We ran rigid-ion Morse (force field) on barium tin titanium oxide (Ba₂SnTiO₆) [Pmm2, orthorhombic] (remark: doubtful) and found that its volume is 13.4 Å³ per atom.
When magnesium manganese selenide (MgMnSe₂) [I4₁/amd, tetragonal] is calculated with r2SCAN+rVV10 (remark: doubtful: it includes the strain energy of another functional's geometry), the energy of formation is -1.18 eV per atom.
We ran rev-vdW-DF2 on ZrSi₃C₂Ge₂ [Cmm2, orthorhombic] and found that its density of states within about 0.2 eV of the Fermi level is 0.228 states/eV per atom.
When zinc-blende boron nitride (under an applied pressure of 6 GPa) is calculated with GW (G₀W₀@PBE) (remark: doubtful: the pseudopotential, basis or grid may have caused an error), the computed smallest direct gap is 10.95 eV. As measured, BN (hexagonal (h-BN), P63/mmc) has a smallest direct gap of 6.45 eV (film, doped, 300 K, photocurrent excitation spectroscopy).
We ran LDA on tantalum arsenide [I4₁md, tetragonal] (-2.25% equibiaxial strain in (001), other strain components zero) and found that its mean distance to the nearest neighbour is 2.544 Å, its shortest distance from Ta to its first shell of neighbours is 2.544 Å and its longest distance from Ta to its first shell of neighbours is 2.545 Å.
When Y3In4AlN8 [C222] (+4.5% uniaxial strain along [100], other dimensions held) is calculated with PBEsol, the mean distance to the nearest neighbour is 2.252 Å, the shortest distance from Al to its first shell of neighbours is 2.077 Å and the longest distance from Al to its first shell of neighbours is 2.322 Å.
We ran PET-OMAD-S (machine-learned potential) on Ge₃P₄ [Fd-3m, cubic] and found that its energy of formation is 0.20 eV per atom.
We ran PBE+U on lithium cobalt aluminum oxide (LiCo₂Al₃O₈) [R3m, rhombohedral] and found that its energy of formation is -2.57 eV per atom.
We ran rev-vdW-DF2 on Hf3S2Se3Te [P3m1] (remark: doubtful) and found that its density of states within about 0.2 eV of the Fermi level is 0.137 states/eV per atom.
When Ag4In [P-6m2] (+3.6% biaxial strain in the (0001) plane) is calculated with SevenNet-l3i5 (machine-learned potential), the energy relative to the unstrained cell is 11.49 meV/atom and the mean in-plane stress, positive in tension is 2.402 GPa.
We ran PET-OMAD-S (machine-learned potential) on ordered Sn₀.₅Ge₀.₅O₂ [I-4m2, tetragonal] ([001] axis strained uniaxially by -1.2%) and found that its energy relative to the unstrained cell is 0.805 meV/atom and its uniaxial stress, positive in tension is -1.755 GPa.
When HfPbSi4N8 [Pm] is calculated with PBEsol, the density is 5.893 g/cm³, the mean distance to the nearest neighbour is 1.785 Å, the lattice constant a is 7.729 Å, the lattice constant b is 3.078 Å, the lattice constant c is 7.949 Å and the β of the conventional cell is 114.6 °.
When B₄P₂AsSb [Pmm2, orthorhombic] is calculated with PBEsol, the longitudinal speed of sound in a polycrystal is 8.181 km/s, the transverse speed of sound in a polycrystal is 5.213 km/s and the elastic Debye temperature is 716.7 K.
When ilmenite-type MgGeO3 [R-3] is calculated with LDA (remark: doubtful), the hole mass (harmonic mean over directions) is 1.992 m_e.
When intermetallic PtNi₃ [Pmmm, orthorhombic] is calculated with LDA, the density of states within about 0.2 eV of the Fermi level is 1.658 states/eV per atom, the mean Fermi velocity is 2.217 10⁵ m/s, the spin polarisation near the Fermi level is -59.64 % and the largest spin moment on one atom is 0.633 μB.
When yttrium oxyorthogermanate [C2/c, monoclinic] (-2.4% isotropic strain within the (100) plane) is calculated with mBJ, the computed band gap is 6.28 eV.
When BiCoS3 [P4mm] (+2% uniaxial strain along [001]) is calculated with LDA, the density of states within about 0.2 eV of the Fermi level is 0.725 states/eV per atom and the uniaxial stress, positive in tension is 1.029 GPa.
When a free-standing 2D crystal of gallium telluride (uniaxially strained in-plane by +1%, normal to a shortest lattice vector) is calculated with PW91, the computed band gap is 1.50 eV.
When ordered Ga₀.₇₅Al₀.₂₅N [Pm, monoclinic] (-0.75% isotropic strain within the (001) plane) is calculated with GFN1-xTB (tight binding), the volume is 12.7 Å³ per atom.
We ran PBEsol on W3Mo5N8 [P-3m1] and found that its energy of formation is -0.57 eV per atom.
We ran revPBE on ordered Sn₀.₅Ge₀.₅ [Imm2, orthorhombic] ([010] axis strained uniaxially by +3.6%) and found that its volume is 32.0 Å³ per atom.
When RbCa₄AsO₃ [P-6m2, hexagonal] ([0001] axis strained uniaxially by -0.8%) is calculated with PBE, the volume is 24.9 Å³ per atom.
We ran PBE on 18R-ZnS [R3m] and found that its energy of formation is -0.80 eV per atom. In the lab, ZnS (sphalerite, F-43m) shows a formation enthalpy of -206 kJ/mol, or -1.068 eV/atom (298 K).
When osmium tin selenide (OsSnSe) [Pmn2₁, orthorhombic] is calculated with PBE, the mean electron mass is 0.72 electron masses.